DFT results

Compound  Space group  Case  measured  Theory  Remark  Result
TaVMoRu  P4mm  -  -  r2SCAN  -  lattice parameter along the a axis 3.109 Å; lattice constant c 6.227 Å; crystallographic density Dx 11.83 g/cm³; average nearest-neighbor distance 2.663 Å; d_min(V–first shell) 2.624 Å; first-shell V bond distance (max.) 2.695 Å
YScZnIn  F-43m  -  -  SevenNet-l3i5 (machine-learned potential)  -  longitudinal acoustic velocity (polycrystalline average) 3.934 km/s; aggregate shear-wave velocity VS 1.800 km/s; Debye temperature (elastic) 212.1 K
CaSn2Sb  P4/mmm  -4.5% biaxial strain in the (001) plane, other dimensions held  -  r2SCAN  doubtful  average Fermi velocity 8.300 10⁵ m/s; elastic strain energy 47.93 meV/atom
VCo  Pm-3m  on the lattice of VRu  -  HSEsol  without LO-TO splitting  highest optical phonon frequency at Γ 237 cm⁻¹
WV3Si3Ge  Pm  -  -  PBEsol  -  lowest zone-center optical phonon frequency (negative if imaginary) 112.4 cm⁻¹; electron-phonon coupling strength λ 0.400; electron mean free path λ (300 K) 5.005 nm
Zr2SSeTe2  P3m1  -  -  rVV10  -  crystallographic density Dx 5.408 g/cm³; average nearest-neighbor distance 2.748 Å; lattice parameter along the a axis 3.890 Å; lattice constant c 12.86 Å; average distance from the Zr site to its first coordination shell 2.746 Å
Ta2HfSiC4  P3m1  -  -  LDA  -  electronic density of states near the Fermi level (within about 0.2 eV) 0.359 states/eV per atom
PtPd2  P-3m1  +2% biaxial strain in the (0001) plane  -  SevenNet-0 (machine-learned potential)  -  volume 15.9 Å³/atom
HfTaNbIr  F-43m  -  -  PBEsol  -  Debye temperature (elastic) 305.4 K
YScZn2  Fm-3m  -  -  HSE06  -  volume 21.0 Å³/atom
NaRbTe  P-62m  -  -  N12  -  volume 40.2 Å³/atom
CrAl2  P6/mmm  -  -  MACE-MPA-0 (machine-learned potential)  -  formation energy per atom 0.03 eV/atom
CdSn3TeSSe2  Amm2  on the lattice of CdZn3TeSSe2  -  HISS+SOC  -  calculated bandgap 0.00 eV
TaZr2CN2  I4mm  -  -  r²SCAN+SOC  -  calculated bandgap 0.00 eV
TaNb5N6  P-6m2  -  -  PBEsol  -  bulk modulus 346 GPa
K2TeBr6  I4/m  -  K2TeBr6 (Fm-3m): volume 34.47 Å³/atom (diffraction)  HSE06  -  volume 35.7 Å³/atom
GaAl4As4Sb  Imm2  -  -  PBEsol  -  longitudinal acoustic velocity (polycrystalline average) 5.310 km/s; aggregate shear-wave velocity VS 2.994 km/s; Debye temperature (elastic) 343.4 K
TiO2(B)  C2/m  +2.25% shear strain between [001] and [010]  unstrained TiO2 (rutile, P42/mnm): static permittivity 85 (microwave substrate)  r2SCAN  -  static εr 29.9
BaZnTe2O7  Ama2  at 2.5 GPa  -  HSE06  -  calculated direct gap Eg,dir 3.790 eV
Heusler TaNi2Al  -  +1% biaxial strain in the (001) plane  -  WC  -  electronic density of states near the Fermi level (within about 0.2 eV) 0.589 states/eV per atom; average Fermi velocity 3.554 10⁵ m/s; elastic strain energy 1.256 meV/atom; mean in-plane stress (negative in compression) 1.507 GPa
Sr2AuSb  P4/mmm  -  -  PBEsol  -  volume 29.2 Å³/atom
Sr2NbSnO6  I4/m  -  -  PBEsol  -  lowest zone-center optical phonon frequency (negative if imaginary) -105.6 cm⁻¹
Mg2PbSnTe4  P2/m  -  -  TASK  -  direction-averaged hole mass mh (harmonic mean) 0.267 m₀
RbSrH2F  P4/mmm  -  -  PBEsol  -  formation energy per atom -1.36 eV/atom
K2HfCl4Br2  I4/m  -  -  r2SCAN  -  lowest zone-center optical phonon frequency (negative if imaginary) 32.56 cm⁻¹; ⟨ε∞⟩ 2.874; mean long-wavelength refractive index 1.695; birefringence n∥ − n⊥ relative to the optic axis 0.042
SrZrN2  R-3m  -  a = 3.373, c = 17.676 Å (powder X-ray diffraction)  HSE06  -  lattice parameter along the a axis 3.363 Å; lattice constant c 17.72 Å; crystallographic density Dx 5.938 g/cm³; average nearest-neighbor distance 2.361 Å; d_min(Sr–first shell) 2.630 Å; first-shell Sr bond distance (max.) 2.630 Å
Mg3HgS4  Cmmm  -  -  r2SCAN  -  calculated direct gap Eg,dir 0.596 eV
1T-PtSe2  P-3m1  +2.25% shear strain between [11-20] and [0001]  -  rVV10  without LO-TO splitting  highest optical phonon frequency at Γ 206 cm⁻¹
RbAu3Te2  P-3m1  -  -  MS2  -  calculated bandgap 1.59 eV
Al5AsSb4  Cm  -  -  HSE06  -  calculated direct gap Eg,dir 1.957 eV; direction-averaged hole mass mh (harmonic mean) 0.230 m₀
CsLuO2  P63/mmc  on the lattice of RbLuO2  -  r2SCAN  -  lowest zone-center optical phonon frequency (negative if imaginary) 44.18 cm⁻¹; ⟨ε∞⟩ 4.082; mean long-wavelength refractive index 2.020; birefringence n∥ − n⊥ relative to the optic axis -0.058
PdSe2Br2Cl4  P-1  at 4 GPa  -  r²SCAN+D3(BJ)  -  lowest zone-center optical phonon frequency (negative if imaginary) 54.56 cm⁻¹